Computed values

monoclinic Zn3Se2S (space group No. 9), Gd_Zn center, Wyckoff 4a (0, 0.08, 0), at the chemical potential limit that most favors the defect
functional: r2SCAN with HSE06 band edges
formation energy with the Fermi level at midgap: 1.28 eV

B2 TiCo (space group No. 221)
functional: rVV10
formation energy from the elements: -0.42 eV atom⁻¹
experiment: formation enthalpy = -0.428 eV/atom (298 K, direct synthesis calorimetry)

Ca2LaNbO6 (space group Pc), Li on Ca's site, site 2a at 0.23 0.25 0.75, in the growth that favours it most
functional: r2SCAN with HSE06 band edges
formation energy with the Fermi level at midgap: 0.15 eV

zincblende InAs, Ti_In center
functional: HSE
transition level ε(0/+) measured from the VBM: 0.32 eV
transition level ε(0/+) measured down from the CBM: 0.11 eV

monoclinic Sc2GeO5 (space group No. 15), conduction-band electrons
functional: r2SCAN + SOC
Seebeck coefficient at room temperature and a carrier concentration of 1e+21 cm⁻³: -54 uV/K

rhombohedral Mg3V2O8 (space group No. 166), Va_O center, Wyck. 18h, x/a = 0.15, y/b = 0.85, z/c = 0.58
functional: r2SCAN with HSE06 band edges
remark: further charges may be stable
number of unpaired electrons per defect of charge 0: 2

orthorhombic VCo5Ni6 (space group No. 71)
functional: r2SCAN + SOC
MAE density: 0.35 MJ/m³
magnetocrystalline anisotropy energy: 0.024 meV per magnetic atom
magnetocrystalline anisotropy field μ₀H_A: 0.85 T
magnetic hardness parameter √(K/(μ₀M_s²)): 0.64
upper limit of the energy product: 211 kJ/m³

monoclinic LaIrZn11 (space group No. 12)
functional: r²SCAN
EFG Vzz (Ir): -3.77 ×10²¹ V/m²
Ir quadrupolar asymmetry parameter ηQ: 0.20

monoclinic Y3ONS2 (space group No. 12), S_N center
functional: r2SCAN with HSE06 band edges
remark: further charges may be stable
transition level ε(0/+) measured from the VBM: 3.16 eV
transition level ε(0/+) measured down from the CBM: 0.07 eV

trigonal FeCoSi (space group No. 164)
functional: r²SCAN
net magnetic moment μ: 1.00 μ_B/atom

Ba2BiSbO6 (space group C2/m), O vacancy, site 4i at 0.27 0 0.21
functional: DD-RSH-CAM
remark: further charges may be stable
transition level ε(2-/0) measured from the VBM: 2.90 eV
transition level ε(2-/0) measured down from the CBM: 0.58 eV

α-NaFeO2-type KBiSe2
functional: r2SCAN+rVV10 and r2SCAN
hole-polaron mass m_pol: 4.2 m_0

monoclinic Li2Ca3NpO6 (space group No. 12)
functional: r2SCAN shifted to the HSE06 gap
calculated absorption onset relative to the band gap: 0.19 eV
energy at which direct absorption first reaches 10 per micrometre: 5.00 eV
maximum theoretical PV efficiency for a 0.5-micrometer-thick absorber (direct absorption only): 0.1 %

monoclinic IrO(PO4) (space group No. 15)
functional: r²SCAN
EFG Vzz (Ir): 16.7 ×10²¹ V/m²
Ir quadrupolar asymmetry parameter ηQ: 0.66
Ir quadrupolar coupling constant CQ (absolute value): 330 MHz
highest ν_NQR(Ir): 177 MHz
P quadrupolar asymmetry parameter ηQ: 0.10

rhombohedral perovskite LaAlO3, nearest-neighbor F_O–Sr_La pair
functional: HSE
transition level ε(0/+) measured from the VBM: 0.09 eV
transition level ε(0/+) measured down from the CBM: 5.37 eV

RbIrCdIn2 (space group P4/mmm)
functional: r²SCAN
EFG Vzz (Ir): -0.53 ×10²¹ V/m²
Ir quadrupolar asymmetry parameter ηQ: 0.00

orthorhombic NbFeRhPt (space group No. 47)
functional: r²SCAN
EFG Vzz (Pt): 6.29 ×10²¹ V/m²
Pt quadrupolar asymmetry parameter ηQ: 0.21

tetragonal Sc2TeO6 (space group No. 136), Mg_Sc center, in the growth limit that most favours this defect
functional: r2SCAN with HSE06 band edges
remark: further charges may be stable
formation energy with the Fermi level at midgap: 0.23 eV

alpha-Si3N4 (space group No. 159), Re_Si center, Wyckoff position 6c at (0.08, 0.51, 0), growth conditions giving the defect its lowest formation energy
functional: r2SCAN with HSE06 band edges
defect formation energy at the valence band maximum (q = -3): 18.06 eV

Y3Mg3IrCuZn (space group P-6)
functional: r²SCAN
EFG Vzz (Ir): 27.9 ×10²¹ V/m²
Ir quadrupolar asymmetry parameter ηQ: 0.00
Ir quadrupolar coupling constant CQ (absolute value): 551 MHz
highest ν_NQR(Ir): 276 MHz

monoclinic AgBi2Se3Cl (space group No. 11)
functional: r2SCAN + SOC
remark: The undoped crystal's own electrons and holes change the coefficient by 10 μV/K or more up to 10¹⁸ per cm³ at 600 K and up to 10¹⁹ at 900 K, and the second set's often at heavier doping and lower temperature too. Those values hang on the gap, and on giving electrons and holes the same relaxation time. r2SCAN usually makes a gap too narrow. HSE06 gives these bands a gap of 0.81 eV
Seebeck coefficient S of the undoped material at room temperature: -58 uV/K
Seebeck coefficient S of the undoped material at 600 K: 29 uV/K

PbTe(100)/ZnAl2S4(100) heterojunction
functional: r2SCAN+rVV10 with HSE06 band edges
remark: this method missed its lab check
valence band offset (PbTe relative to ZnAl2S4): 2.02 eV
conduction band offset (PbTe relative to ZnAl2S4): -1.19 eV

ZrSi2(001) on a LiNbO3(11-20) substrate
functional: r2SCAN+rVV10 with HSE06 band edges
remark: this method failed a lab check: a barrier's change between two metals on one substrate
ΦBn: 0.54 eV
ΦBp: 4.44 eV

tetragonal V15WFe4 (space group No. 123)
functional: r2SCAN + SOC
mL(W) with spins along the c direction: 0.002 μ_B
orbital magnetic moment of tungsten with spins along the a axis: -0.001 μ_B